First-principles data

- BaAg2ZnSi [Imm2]: PET-MAD-S 1.6 (machine-learned potential) G_VRH 11.46 GPa, polycrystalline Young's modulus (Hill) 32.09 GPa, Poisson's ratio (Hill) 0.400, isotropic aggregate VP 3.251 km/s, polycrystalline transverse sound velocity 1.329 km/s, Debye temperature from elastic constants 157.8 K
- RbLiZrF6 [P312]: PET-MAD-S 1.6 (machine-learned potential) G_VRH 13.04 GPa, polycrystalline Young's modulus (Hill) 33.90 GPa, second-order elastic constant C11 50.65 GPa, second-order elastic constant C12 22.65 GPa, second-order elastic constant C13 17.17 GPa, second-order elastic constant C33 41.67 GPa
- CuPtO3 [R-3]: MACE-MPA-0 (machine-learned potential) G_VRH 28.66 GPa, polycrystalline Young's modulus (Hill) 78.30 GPa, second-order elastic constant C11 198.5 GPa, second-order elastic constant C12 85.38 GPa, second-order elastic constant C13 67.82 GPa, second-order elastic constant C33 100.0 GPa
- BaCaY4O8 [F-43m]: MACE-MPA-0 (machine-learned potential) G_VRH 38.61 GPa, polycrystalline Young's modulus (Hill) 103.4 GPa, second-order elastic constant C11 142.6 GPa, second-order elastic constant C12 89.71 GPa, second-order elastic constant C44 49.79 GPa, Poisson's ratio (Hill) 0.339
- PbAgTeF [P4/nmm]: r²SCAN G_VRH 19.71 GPa, polycrystalline Young's modulus (Hill) 52.95 GPa, second-order elastic constant C11 92.82 GPa, second-order elastic constant C12 40.46 GPa, second-order elastic constant C13 45.08 GPa
- AgZn5 [Cmmm]: PET-OMat-S (machine-learned potential) G_VRH 10.51 GPa, polycrystalline Young's modulus (Hill) 30.08 GPa, Poisson's ratio (Hill) 0.430, isotropic aggregate VP 3.321 km/s, polycrystalline transverse sound velocity 1.160 km/s, Debye temperature from elastic constants 157.8 K
- Lu2TiNbO7 [Cm]: MACE-MPA-0 (machine-learned potential) G_VRH 34.37 GPa, polycrystalline Young's modulus (Hill) 92.31 GPa, Poisson's ratio (Hill) 0.343, isotropic aggregate VP 4.879 km/s, polycrystalline transverse sound velocity 2.385 km/s, Debye temperature from elastic constants 323.0 K
- HfPdPb [Pnma]: PET-OMat-S (machine-learned potential) G_VRH 13.34 GPa, polycrystalline Young's modulus (Hill) 37.82 GPa, Poisson's ratio (Hill) 0.417, isotropic aggregate VP 2.740 km/s, polycrystalline transverse sound velocity 1.033 km/s, Debye temperature from elastic constants 124.9 K
- Zr2Hf4TaMoGe4 [I4mm]: PET-OMAD-S (machine-learned potential) G_VRH 25.10 GPa, polycrystalline Young's modulus (Hill) 70.80 GPa, second-order elastic constant C11 236.4 GPa, second-order elastic constant C12 38.83 GPa, second-order elastic constant C13 94.81 GPa, second-order elastic constant C33 273.3 GPa
- HfMnGaC [P-6m2]: MACE-MPA-0 (machine-learned potential) G_VRH 68.66 GPa, polycrystalline Young's modulus (Hill) 172.6 GPa, second-order elastic constant C11 221.6 GPa, second-order elastic constant C12 77.11 GPa, second-order elastic constant C13 86.66 GPa, second-order elastic constant C33 142.3 GPa
- HfO2 [Fm-3m], keeping the NpO2 lattice: r²SCAN G_VRH 48.73 GPa, polycrystalline Young's modulus (Hill) 124.9 GPa, second-order elastic constant C11 343.8 GPa, second-order elastic constant C12 -28.71 GPa, second-order elastic constant C44 10.41 GPa; vs experiment: unstrained HfO2 (P21/c): shear modulus = 109.2 GPa (powder, sonic resonance at room temperature); unstrained HfO2 (phase not stated): Young's modulus = 220 GPa
- Cd2Al3GaSe8 [C2]: PET-MAD-S 1.6 (machine-learned potential) G_VRH 21.32 GPa, polycrystalline Young's modulus (Hill) 53.79 GPa, Poisson's ratio (Hill) 0.261, isotropic aggregate VP 3.793 km/s, polycrystalline transverse sound velocity 2.156 km/s, Debye temperature from elastic constants 240.8 K
- MgZn4Se4Te [R3m]: MACE-MPA-0+D3(BJ) (machine-learned potential) G_VRH 18.62 GPa, polycrystalline Young's modulus (Hill) 50.18 GPa, second-order elastic constant C11 86.04 GPa, second-order elastic constant C12 39.08 GPa, second-order elastic constant C13 34.34 GPa, second-order elastic constant C33 107.0 GPa
- Ag6Cu [R-3]: GFN1-xTB (tight binding) G_VRH 18.53 GPa, polycrystalline Young's modulus (Hill) 52.59 GPa, second-order elastic constant C11 138.3 GPa, second-order elastic constant C12 96.29 GPa, second-order elastic constant C13 90.91 GPa, second-order elastic constant C33 144.5 GPa
- CrIr2Te4 [C2/m]: PET-OMat-S (machine-learned potential) G_VRH 34.21 GPa, polycrystalline Young's modulus (Hill) 85.66 GPa, Poisson's ratio (Hill) 0.252, isotropic aggregate VP 3.305 km/s, polycrystalline transverse sound velocity 1.903 km/s, Debye temperature from elastic constants 218.8 K
- Ag2HfSSe2 [C2/m]: MACE-MPA-0 (machine-learned potential) G_VRH 11.88 GPa, polycrystalline Young's modulus (Hill) 31.48 GPa, Poisson's ratio (Hill) 0.325, isotropic aggregate VP 2.629 km/s, polycrystalline transverse sound velocity 1.338 km/s, Debye temperature from elastic constants 154.0 K
- Ag3AsSe4 [P-43m]: PET-MAD-S 1.6 (machine-learned potential) G_VRH 11.36 GPa, polycrystalline Young's modulus (Hill) 31.58 GPa, second-order elastic constant C11 56.99 GPa, second-order elastic constant C12 43.33 GPa, second-order elastic constant C44 15.97 GPa, Poisson's ratio (Hill) 0.390
- CuRu4Ni3 [P2/m]: MACE-MPA-0 (machine-learned potential) G_VRH 110.7 GPa, polycrystalline Young's modulus (Hill) 286.0 GPa, Poisson's ratio (Hill) 0.292, isotropic aggregate VP 5.990 km/s, polycrystalline transverse sound velocity 3.248 km/s, Debye temperature from elastic constants 462.0 K
- Co2Ag [I4/mmm]: EAM (force field) G_VRH 51.31 GPa, polycrystalline Young's modulus (Hill) 138.3 GPa, second-order elastic constant C11 235.3 GPa, second-order elastic constant C12 89.76 GPa, second-order elastic constant C13 135.8 GPa, second-order elastic constant C33 175.7 GPa
- Ca2ZnSn2 [C2/m]: SevenNet-l3i5 (machine-learned potential) G_VRH 14.25 GPa, polycrystalline Young's modulus (Hill) 38.25 GPa, Poisson's ratio (Hill) 0.342, isotropic aggregate VP 3.541 km/s, polycrystalline transverse sound velocity 1.737 km/s, Debye temperature from elastic constants 193.8 K
- Au2Cu7Sn3 [P3m1]: SevenNet-0 (machine-learned potential) G_VRH 14.33 GPa, polycrystalline Young's modulus (Hill) 40.80 GPa, second-order elastic constant C11 130.5 GPa, second-order elastic constant C12 102.3 GPa, second-order elastic constant C13 65.92 GPa, second-order elastic constant C33 98.10 GPa
- Zn2AlBiO6 [R3]: MACE-MPA-0 (machine-learned potential) G_VRH 71.95 GPa, polycrystalline Young's modulus (Hill) 189.7 GPa, second-order elastic constant C11 295.7 GPa, second-order elastic constant C12 136.7 GPa, second-order elastic constant C13 113.8 GPa, second-order elastic constant C33 253.1 GPa
- SnZnS2 [P-3m1]: PET-OMat-S (machine-learned potential) G_VRH 17.56 GPa, polycrystalline Young's modulus (Hill) 48.25 GPa, second-order elastic constant C11 93.46 GPa, second-order elastic constant C12 40.81 GPa, second-order elastic constant C13 42.07 GPa, second-order elastic constant C33 146.7 GPa
- Ca4NiS6 [R-3c]: PBEsol G_VRH 24.44 GPa, polycrystalline Young's modulus (Hill) 63.37 GPa, second-order elastic constant C11 87.02 GPa, second-order elastic constant C12 40.21 GPa, second-order elastic constant C13 28.89 GPa